Simulation summary

## trigonal CdO₆SeTi in P312, #149, fixed CdTiTeO₆ cell
evGW0@PBEsol results
theoretical band gap: 3.06 eV

## cubic ordered Zr₀.₇₅Ti₀.₂₅O₂ in P4̄3m, #215
HSEsol results
theoretical band gap: 5.10 eV

## tetragonal CoIr₁₀Ni in I4/mmm, #139
LAK results
theoretical band gap: 0.00 eV

## trigonal AsGa₆P₂Sb₃ in P3m1, #156, under uniaxial strain of +3.6% in the [0001] direction, other dimensions fixed
r2SCAN+SOC results
theoretical band gap: 0.00 eV

## monoclinic AlInS₃ in C2/m, #12
HSE06+D3(BJ) results
theoretical band gap: 2.49 eV

## tetragonal IrTa₈ in I4/mmm, #139
hybrid DFT (HSE06) results
theoretical band gap: 0.00 eV

## cubic BaO₃Ta in Pm3̄m, #221
HSEsol results
theoretical band gap: 0.00 eV

## tetragonal Cu₂MgPt in P4/mmm, #123
TM results
theoretical band gap: 0.00 eV

## tetragonal CHf₄N₂ in I4/mmm, #139
DFT-PBEsol results
theoretical band gap: 0.00 eV

## trigonal ordered Mg₀.₂₅Zn₀.₇₅Se in P3m1, #156
hybrid DFT (HSE06) results
theoretical band gap: 2.59 eV

## Sr2Bi2O2S3 in C2/m
hybrid DFT (HSE06) results
theoretical band gap: 2.08 eV

## orthorhombic Pb₄S₃Se₂Sr in Immm, #71
GW (G0W0@HSE06) results
theoretical band gap: 1.57 eV

## trigonal Cd₂Hg₂SSe₃ in P3m1, #156
hybrid DFT (HSE06) results
theoretical band gap: 0.56 eV

## monoclinic O₆P₂Pb in C2/m, #12
GW (G0W0@r2SCAN) results
theoretical band gap: 6.29 eV

## Sc4B2SbTe in P-6m2, on the lattice of Sc4C2SbTe
DFT-PBEsol results
theoretical band gap: 0.00 eV

## Mg3CaO4 in Pmmm
hybrid DFT (HSE06) results
theoretical band gap: 5.72 eV

## ScLaPt2Al2 in P-3m1, at 12 GPa
BLYP results
theoretical band gap: 0.00 eV

## monoclinic ordered ZrS₁.₅Se₀.₅ in Pm, #6
TASK results
theoretical band gap: 1.45 eV

## trirutile Bi₂MgO₆, uniaxial strain ε = +2% along [001]
optB88-vdW results
theoretical band gap: 0.00 eV
experiment: unstrained Bi2MgO6 (P42/mnm): optical gap 1.8 eV (diffuse reflectance)

## CoO₂Pt delafossite, under biaxial strain of +3% in the (101̄0) plane
optB88-vdW results
theoretical band gap: 0.00 eV
experiment: unstrained CoO2Pt (delafossite 3R, R-3m): band gap 0 eV (metallic, no gap)

## 15R-SZn
evGW0@r2SCAN results
theoretical band gap: 3.77 eV
experiment: SZn (phase not stated): band gap 3.8 eV (direct)

## Zn2InNO2 in Cmc21
PBE0 results
theoretical band gap: 2.36 eV

## cubic H₆Rb₂Sn in Fm3̄m, #225, fixed K₂SnH₆ cell
MGGAC results
theoretical band gap: 2.55 eV

## orthorhombic Br₂ClF₄INa₄ in Amm2, #38
DFT (LDA) results
theoretical band gap: 1.59 eV